Simulation summary

## ordered Sr0.8Ca0.2O (space group #12)
r2SCAN meta-GGA results
volume: 16 Å³/atom

## Cu2MnTe2 (space group #216)
r²SCAN+rVV10 results
volume: 21 Å³/atom

## LaSc15Mo8O48 (space group #42)
r²SCANh results
volume: 12 Å³/atom

## Na2B2Se7 (space group #15)
r2SCAN meta-GGA results
volume: 24 Å³/atom
lab value: volume = 23.54 Å³/atom (diffraction)

## columbite-type cadmium metavanadate
r²SCAN+rVV10 results
volume: 11 Å³/atom
lab value: CdV2O6 (C2/m): volume = 12.01 Å³/atom (diffraction)

## SnO (space group Fm-3m), no spin
r2SCAN meta-GGA results
volume: 16 Å³/atom
lab value: SnO (P4/nmm): volume = 18.13 Å³/atom (296 K, diffraction)

## Sn3SiO5 (space group #4)
r2SCAN meta-GGA results
volume: 16 Å³/atom

## paraelectric barium aluminate
r²SCAN0 results
volume: 15 Å³/atom
lab value: volume = 14.88 Å³/atom (diffraction)